DFT results

Cu$_2$MgSiSe$_2$Te$_2$ (#5) by GGA-PBEsol → formation energy from the elements -0.36 eV per atom
ordered TiS$_{0.5}$Se$_{1.5}$ (#6), uniaxial strain ε = +3% along [100] by GGA-PBEsol → theoretical bandgap energy 0.00 eV
Sb4S5 (P21), at 2 GPa by vdW-DF2 → theoretical bandgap energy 1.17 eV
TaTiSb (#129) by GGA-PBEsol → minimum optical phonon frequency ω$_{min}$ at the Γ point (imaginary modes negative) 42.08 cm^-1
wurtzite indium antimonide, shear strain of +4.5% between the [0001] and [1$\bar{1}$00] directions by GGA-PBEsol → minimum optical phonon frequency ω$_{min}$ at the Γ point (imaginary modes negative) 27.71 cm^-1
WRu$_2$VC$_4$ (#25) by GGA-PBEsol → electrical resistivity at 300 K 16.4 μΩ cm
Tl$_3$Ga$_3$S$_3$Te$_2$Se (#157) by r2SCAN+D3(BJ) → cell length a 6.811 angstrom, c-axis lattice parameter 8.315 angstrom, crystal density 6.226 g/cc, ⟨d$_{NN}$⟩ 2.565 angstrom
Sc$_3$Pd$_2$Ni (#123) by MACE-MPA-0 (machine-learned potential) → elastic stiffness c44 41.92 GPa, Poisson's ratio (Voigt–Reuss–Hill average) 0.334, longitudinal sound speed in the polycrystalline material 4.918 km/s, S-wave velocity of the polycrystalline material 2.455 km/s, Debye temperature from elastic wave velocities 316.4 K
InGaB$_2$N$_3$Sb (#8) by r2SCAN+SOC → theoretical bandgap energy 0.00 eV
HgPb$_2$Cl$_4$ (#12) by r2SCAN+rVV10+SOC → volume 33.3 Å³/atom
Pd$_9$AgAu$_2$ (#164) by r2SCAN meta-GGA → formation energy from the elements -0.06 eV per atom
In$_4$NP$_3$ (#160), biaxial ε$_∥$ = +2%, (0001) plane by HSEsol (remark: doubtful: the average over energy may be far from the value at the Fermi level itself, and can even change the other way) → electronic density of states near the Fermi level (within about 0.2 eV) 0.029 states/eV per atom
Ag$_2$ZnBr$_4$ (#82) by HSE06 hybrid DFT → conduction-band effective mass 0.31 m₀
MgInNO (#26) by MACE-MPA-0 (machine-learned potential) (remark: without LO-TO splitting) → top zone-centre optical mode 538 cm^-1
ordered PtSe$_{1.75}$S$_{0.25}$ (#156) by rVV10 → bulk modulus B$_0$ 53 GPa
ordered AuPTe$_{0.5}$Se$_{1.5}$ (#1) by rVV10 → electronic density of states near the Fermi level (within about 0.2 eV) 0.235 states/eV per atom, G$_{VRH}$ 14.65 GPa, E$_{Hill}$ 38.47 GPa, Poisson's ratio (Voigt–Reuss–Hill average) 0.313
ordered AlP$_{0.5}$As$_{0.5}$ (#160) by GGA-PBEsol (remark: without LO-TO splitting) → top zone-centre optical mode 417 cm^-1
ordered La$_3$As$_{1.5}$P$_{0.5}$ (#8), uniaxial strain ε = +0.5% along [100] by r2SCAN meta-GGA → minimum optical phonon frequency ω$_{min}$ at the Γ point (imaginary modes negative) 59.75 cm^-1
YCoNiB$_2$ (#119) by TM → electronic density of states near the Fermi level (within about 0.2 eV) 0.456 states/eV per atom
iron palladium (#141), biaxial ε$_∥$ = +1%, (001) plane by r2SCAN+SOC → electronic density of states near the Fermi level (within about 0.2 eV) 0.906 states/eV per atom, maximum spin magnetic moment on a single atom 3.230 μ_B, maximum absolute site-resolved orbital moment m$_{orb}$ 0.047 μ_B [experimental value: unstrained FePd (P4/mmm): ordered moment = 3.01 μB (powder, for Fe, neutron diffraction at room temperature)]
ordered Mo$_{0.5}$W$_{0.5}$Ge$_2$ (#65) by HSE06 hybrid DFT → electronic density of states near the Fermi level (within about 0.2 eV) 0.079 states/eV per atom
K$_3$Ag$_2$AuF$_6$ (#12) by HISS+SOC → Debye temperature from elastic wave velocities 131.5 K
PbHg$_2$S$_3$ (#9) by HSE06 hybrid DFT (remark: doubtful: it relaxed to a cell whose proportions differ from the given one's by over 8%) → volume 28.4 Å³/atom
HfW$_2$C$_3$ (#164), same cell size and shape as HfNb$_2$C$_3$ by r2SCAN meta-GGA → ⟨d$_{NN}$⟩ 2.250 angstrom, average W-site bond length (6 nearest neighbors) 2.237 angstrom